Calculated properties

YAG (Al5Y3O12) (Ia-3d, cubic) by LAK => elastic constant C33 336 GPa, elastic constant C44 116 GPa, elastic constant C66 116 GPa [expt.: C44 114 GPa (garnet, single crystal)]
orthorhombic SrH2 by PBE+D3 => formation energy per atom -0.62 eV atom⁻¹ [expt.: formation enthalpy -180.5 kJ/mol (298 K)]
IrSe2 (Pnma, orthorhombic) by vdW-DF2 => computed band gap 0.00 eV [expt.: optical gap 1.0 eV (300 K, direct, approximate)]
ZrSeS (P3m1, trigonal) by vdW-DF-cx => cell length a 3.689 Å, lattice parameter c 5.947 Å
ZnBa2Si2O7 (C2/c, monoclinic) by B3LYP => cell length a 8.525 Å, cell length b 10.865 Å, lattice parameter c 8.542 Å, β 110.72 deg
cubic perovskite KMnF3 (Pm-3m) by BLYP => cell length a 4.286 Å [expt.: a = 4.19 Å (perovskite, 298 K, cubic or pseudocubic cell)]
PrNi5 (P6/mmm) by BEEF-vdW => longitudinal sound velocity 5.05 km/s, shear-wave speed 2.70 km/s, Debye temperature (ΘD) 366 K [expt.: Debye temperature 334 K (calorimetric)]
B2 AlNi by optB88-vdW => incompressibility 161 GPa [expt.: bulk modulus 166 GPa]
chalcopyrite InAgSe2 by revTPSS => formation energy per atom -0.33 eV atom⁻¹ [expt.: formation enthalpy -241.8 kJ/mol, or -0.6265 eV/atom]
β-MnS (F-43m, cubic) by HSEsol (remark: without LO-TO splitting) => highest optical phonon frequency at Γ 291 cm^-1 [expt.: MnS (rock salt, Fm-3m): highest zone-centre phonon 185 cm⁻¹ (infrared reflectance)]
CsCl-type CsI (Pm-3m), on the r2SCAN+rVV10 structure by HSE06 with spin-orbit coupling => computed band gap 4.69 eV [expt.: band gap 6.1 eV (CsCl type)]
CrCl2 (Pnnm, orthorhombic) by BLYP (remark: it relaxed far from the starting structure) => computed band gap 1.72 eV
ZnTe by revPBE+D3 => incompressibility 51 GPa [expt.: bulk modulus 50.9 GPa]
CrB-type YSi by B3LYP => formation energy per atom -0.79 eV atom⁻¹ [expt.: formation enthalpy -135 kJ/mol, or -0.698 eV/atom (298 K)]
Pd3P2S8 (P-3m1) by PBE+D3 => V/N 22.4 Å3/atom [expt.: volume 22.54 Å³/atom (diffraction)]
defect chalcopyrite Ga2ZnS4 by r²SCAN => atomization energy per atom 3.58 eV atom⁻¹
L21 MnCo2Ge by vdW-DF3-opt2 => Co spin moment 1.03 Bohr magnetons, Mn spin moment 2.94 Bohr magnetons [expt.: ordered moment 0.93 μB (for Co, XMCD), ordered moment 3.25 μB (for Mn, XMCD)]
h-InTbO3 by HSE06+D3 (remark: 4f levels left out) => computed direct gap Eg^dir 3.91 eV
RbInS2 (C2/c) by HSE06+D3 => cell length a 10.963 Å, cell length b 10.962 Å, lattice parameter c 15.441 Å, β 100.28 deg [expt.: a = 11.065, b = 11.064, c = 15.58 Å (single crystal, 153 K, single-crystal X-ray diffraction, on the paper's own axes)]
Ce6Si4S17 (P-1, triclinic) by revPBE+D3 => Ce spin moment 1.00 Bohr magnetons
tausonite (TiSrO3) by vdW-DF2 => cell length a 3.992 Å [expt.: a = 3.91 Å (single crystal, substrate, X-ray diffraction)]
antifluorite Li2Te by r²SCAN => cell length a 6.512 Å [expt.: a = 6.51 Å (cF12)]
Bi4Pd3Ce3 (I-43d, cubic) by PBE+D3 => Ce spin moment 0.00 Bohr magnetons
orthorhombic OsB2 (Pmmn, orthorhombic) by r2SCANh => formation energy per atom -0.26 eV atom⁻¹
inverse spinel TiFe2O4 (Imma, orthorhombic) by revPBE => cell length a 5.919 Å, cell length b 6.055 Å, lattice parameter c 8.664 Å
3R-CrCuO2 by revPBE => shear modulus of a randomly oriented polycrystal 51.9 GPa, E_iso 139 GPa, isotropic Poisson's ratio 0.337, elastic constant C11 190 GPa, elastic constant C12 65.5 GPa, elastic constant C13 121 GPa [expt.: C11 242 GPa (experimental value quoted from Aktas et al.)]
XA-type CoFe2Si by MACE-MPA-0 (a learned potential that was trained on PBE), at its own relaxed structure and not DFT's => formation energy per atom -0.33 eV atom⁻¹
NaBrO3 (P213, cubic) by B3LYP => formation energy per atom -0.52 eV atom⁻¹ [expt.: formation enthalpy -334.1 kJ/mol (298.15 K, National Bureau of Standards evaluation of thermochemical measurements)]
NiLa (Cmcm, orthorhombic) by rev-vdW-DF2 => cell length a 3.822 Å, cell length b 10.751 Å, lattice parameter c 4.355 Å [expt.: a = 3.907, b = 10.81, c = 4.396 Å (on the paper's own axes)]
SbSeI (Pnma), on the r2SCAN+rVV10 structure by PBE0 => computed band gap 2.61 eV [expt.: band gap 1.66 eV]
spinel MnCr2S4 (Fd-3m) by LAK => longitudinal sound velocity 6.25 km/s, shear-wave speed 3.31 km/s, Debye temperature (ΘD) 410 K
GdPt2 (Fd-3m) by vdW-DF-cx => V/N 18.5 Å3/atom [expt.: volume 18.54 Å³/atom (diffraction)]